DFT results

* SbO(PO₄) in C2/c, monoclinic: HSE06 hybrid DFT calculated band gap 4.81 eV
* FeCoB in Ima2, orthorhombic: r2SCAN meta-GGA calculated band gap 0.00 eV
* CuAlSiSe₄ in I4̄, tetragonal: HSE06 hybrid DFT calculated band gap 3.09 eV
* BaCa₇Sn₄Se₁₆ in C2/m, monoclinic: HSEsol calculated band gap 1.14 eV
* Sr₃GaGe₃ in C2/m, monoclinic: r2SCAN+rVV10 calculated band gap 0.00 eV
* Sr₃V₂O₈ (strontium orthovanadate) in R3̄m, rhombohedral: HSE06 hybrid DFT calculated band gap 5.29 eV; vs experimental value: band gap = 3.45 eV (powder, 295 K, UV-visible diffuse reflectance)
* ScInN₂ in Pna2₁, orthorhombic: r2SCAN meta-GGA calculated band gap 2.39 eV
* RaV₄O₁₀ in P1̄, triclinic: r2SCAN+U calculated band gap 1.19 eV
* AsSe₂ in C2, monoclinic: HSE06 hybrid DFT calculated band gap 1.20 eV
* ZrMoO₅ in C2/c, monoclinic: r2SCAN meta-GGA calculated band gap 2.49 eV
* V₁₁Ga₈AlC₄ in C2, monoclinic, NM calculation: r2SCAN meta-GGA calculated band gap 0.00 eV
* TiNb2Mo in F-43m: r2SCAN meta-GGA calculated band gap 0.00 eV
* Ce₂RhGe₃ in Pmm2, orthorhombic: r2SCAN meta-GGA calculated band gap 0.00 eV
* MgZnTeSe in P3m1, trigonal: HSE06 hybrid DFT calculated band gap 2.52 eV
* Ga₃VO₇ in R3m, rhombohedral: HSE06 hybrid DFT calculated band gap 5.00 eV
* As4Se4 in P21/c: HSE06 hybrid DFT calculated band gap 1.79 eV; vs experimental value: As4Se4 (amorphous): optical gap = 2.0 eV (approximate)
* RuIr4 in I4/m: r2SCAN meta-GGA calculated band gap 0.00 eV
* V5B6 in Cmmm: r2SCAN+rVV10 calculated band gap 0.00 eV
* half-Heusler YPdSb in F-43m: r2SCAN+rVV10 calculated band gap 0.28 eV
* KSi3As3 in Pbam: HSE06 hybrid DFT calculated band gap 2.04 eV
* antifluorite sodium sulphide: r2SCAN+rVV10 calculated band gap 3.06 eV
* rhombohedral thulium carbodiimide: HSE06 hybrid DFT (remark: 4f levels left out) calculated band gap 5.38 eV
* Hg₇Cd₁₆IrSe₁₆S₈ in P1, triclinic: r2SCAN+rVV10 calculated band gap 0.23 eV
* Sr7Cu16ZnO24 in Cm: r2SCANh calculated band gap 2.28 eV
* In₂Te₃ (indium(III) telluride) in Imm2, orthorhombic: HSE06 hybrid DFT calculated band gap 0.93 eV; vs experimental value: In2Te3 (α, F-43m): band gap = 1.1 eV (298 K)
* TiVO₄ in C222₁, orthorhombic: r2SCAN+U calculated band gap 0.14 eV
* chalcopyrite copper aluminum diselenide in I4̄2d, tetragonal: DD-r2SCANH with spin-orbit coupling calculated band gap 2.55 eV; vs experimental value: band gap = 2.72 eV (298 K, direct)
* Ca₂Pt₃O₈ in R3̄m, rhombohedral: r2SCAN meta-GGA calculated band gap 1.44 eV
* In₃AsSe₆ in P1̄, triclinic: DD-RSH-CAM with spin-orbit coupling calculated band gap 1.58 eV
* Ba₂CaAs₂ in P2₁/c, monoclinic: r2SCAN+rVV10 calculated band gap 1.74 eV
* CuSn₂ in Fm3̄m, cubic: DFT (PBEsol) calculated band gap 0.00 eV
* BaLa₂In₂O₇ in P4₂/mnm, tetragonal: HSE06 hybrid DFT calculated band gap 4.09 eV